| Crystal | Symmetry | Theory | Remark | Heat of formation [eV/atom] | measured |
|---|---|---|---|---|---|
| orthorhombic CaHN | Pnma | vdW-DF-cx | - | -1.08 | - |
| RuRh3 | Pm-3m | PET-OMAD-S (machine-learned potential) | - | 0.05 | - |
| PdSn2 | Fm-3m | r2SCAN+SOC | - | -0.34 | PdSn2 (I41/acd): formation enthalpy -150 kJ/mol (at 300 K, by direct drop calorimetry) |
| orthorhombic LuTiGe4 | Amm2 | r2SCAN | - | -0.49 | - |
| chalcopyrite MgGeAs2 | - | HSE06 | - | -0.36 | - |
| monoclinic Sr4PbTe3Se2 | Cm | SOGGA11 | - | -1.56 | - |
| ScZr4In | Cmmm | LDA | doubtful: it includes the strain energy of another functional's geometry | -0.21 | - |
| tetragonal Sc4CS3 | I4/mmm | r2SCAN+SOC | - | -1.84 | - |
| tetragonal CuAl2AsTe2 | I-4m2 | HSE06 | - | -0.53 | - |
| Ta2Ru | I4/mcm | HSE06 | doubtful: it includes the strain energy of another functional's geometry | -0.20 | - |
| tetragonal LaTi2In3 | P4/mmm | rMS-RPBEl | doubtful: it includes the strain energy of another functional's geometry | -0.26 | - |
| L12 AuCu3 | Pm-3m | SCAN | - | -0.10 | formation enthalpy -29 kJ/mol (320 K) |
| hexagonal TiRuGe | P6_3/mmc | LDA | doubtful: it includes the strain energy of another functional's geometry | -0.59 | - |
| cubic Cs2Se | Fm-3m | MS0 | - | -1.20 | - |
| rhombohedral AlP3 | R-3m | optB88-vdW | doubtful: it includes the strain energy of another functional's geometry | -0.26 | - |
| cubic ScNiCuZn | F-43m | r2SCAN | - | -0.32 | - |